First-principles data

ZrRu6Si6 [P6/mmm, No. 191] by DFT-r2SCAN -> ΔHf -0.44 eV/atom
GeSc2Te4 [Cmme] by PET-OMat-S (machine-learned potential) -> GH 28.44 GPa, aggregate Young's modulus Y (VRH) 70.82 GPa, ω_max(Γ) of the simulation cell 239.2 cm^-1, energy per atom referenced to the I-4m2 atomic arrangement 5.277 meV atom⁻¹
Ag3NbSe4 [Ima2] by DFT-PBEsol -> D_calc 6.009 g/cm3, mean nearest-neighbour distance 2.486 Å, cell parameter a 8.161 Å, b 8.067 Å, length of lattice vector c 12.30 Å
HfSi5C6 [P3m1, No. 156] by GFN1-xTB (tight binding) -> CBM effective mass 4.20 m_0
ordered Hf0.5Ti0.5O2 [I-4m2, No. 119], -0.75% isotropic strain within the (001) plane by DFT-PBE -> calculated smallest valence-to-conduction band gap at the same k-point 2.514 eV
ordered CdS0.4Se0.6 [I-4m2, No. 119] by DFT-PBE -> D_calc 5.059 g/cm3, mean nearest-neighbour distance 2.624 Å, cell parameter a 4.313 Å, length of lattice vector c 30.46 Å, Cd-site bond length averaged over the 4 nearest neighbours 2.641 Å
Tl3PBr6 [Fm-3m, No. 225], P = 1 GPa by PBE0@PBE -> calculated electronic band gap 1.44 eV
aluminum orthotantalate [Cm, No. 8], Cm ordering, 50% unlike pairs by HSE03 -> calculated electronic band gap 4.91 eV
Y2GeSiO7 [Cm], +2% biaxial strain in the (001) plane, other dimensions held by MACE-MPA-0 (machine-learned potential) -> strain energy per atom 9.802 meV atom⁻¹, avg. in-plane stress (+ = tension) 5.456 GPa
β-NiMn, P = 8 GPa by DFT-r2SCAN -> average volume per atom 11.9 Å3/atom [lab value: NiMn (Pm-3m) at ambient pressure: volume 13.23 Å³/atom (diffraction)]
HgInGaTe4 [Ama2] by PET-MAD-S 1.6+D3(BJ) (machine-learned potential) -> ΔHf -0.36 eV/atom
MnCoNi6 [P4/mmm, No. 123], uniaxially strained by +2% along [001], zero transverse strain by MEAM (force field) -> strain energy per atom 3.429 meV atom⁻¹, longitudinal stress in uniaxial tension (+) or compression (−) 4.849 GPa
ScGa3N4 [Pm-3m] by DFT-PBEsol (remark: without LO-TO splitting) -> highest-frequency Γ mode without LO–TO splitting 568 cm^-1
Mo2SSe3, sheet, +4% uniaxial strain along a shortest lattice vector by DFT-PBE -> cell parameter a 3.415 Å, b 5.626 Å, mean nearest-neighbour distance 2.472 Å, out-of-plane distance between the outermost atoms 3.359 Å, shortest S–neighbor distance in the first coordination shell 2.400 Å, largest S–ligand distance in the first coordination shell 2.442 Å
B5N4P [R3m, No. 160], -3% isotropic strain within the (0001) plane by DFT-PBE -> perpendicular strain ε⊥ along the (0001) normal 1.535 %
MoSTe [R3m, No. 160], uniaxial [1-100] strain of +2% by PET-OMat-S+D3(BJ) (machine-learned potential) (remark: without LO-TO splitting) -> highest-frequency Γ mode without LO–TO splitting 422 cm^-1
MoNbN2 [P-6m2] by MACE-MPA-0 (machine-learned potential) -> frequency of the lowest Γ-point optical mode (negative values denote imaginary frequencies) 69.10 cm^-1
Na2AgScF6 [Fm-3m, No. 225] by DFT-PBEsol (remark: without LO-TO splitting) -> highest-frequency Γ mode without LO–TO splitting 557 cm^-1
SiO2 [Pna21], -3% uniaxial strain along [001] by DFT-PBE (remark: doubtful) -> hole effective mass (harmonic mean over directions) 2.198 m_0
TiSnS3Te [P3m1, No. 156] by PBE+D3(BJ) (remark: doubtful) -> electronic density of states near the Fermi level (within about 0.2 eV) 0.195 states/eV per atom
FeCo2Pt [Pmm2, No. 25], uniaxially strained by +2.4% along [010], zero transverse strain by DFT (LDA) -> electronic density of states near the Fermi level (within about 0.2 eV) 0.989 states/eV per atom, spin polarisation of the electronic states near the Fermi level -52.72 %, largest on-site spin moment 2.653 Bohr magnetons
NbCu [R-3m, No. 166] by DFT-PBEsol -> electronic density of states near the Fermi level (within about 0.2 eV) 0.856 states/eV per atom, mean magnitude of the group velocity on the Fermi surface 5.327 10⁵ m/s
Li2FeO3 [Cmc2_1, No. 36], biaxially strained by +2% in the (100) plane, cell otherwise fixed by DFT-PBEsol -> mean nearest-neighbour distance 1.827 Å, shortest Li–neighbor distance in the first coordination shell 1.982 Å, largest Li–ligand distance in the first coordination shell 2.057 Å
Tl2La2Sb2O [Imm2] by PBE+D3(BJ) -> electronic density of states near the Fermi level (within about 0.2 eV) 0.310 states/eV per atom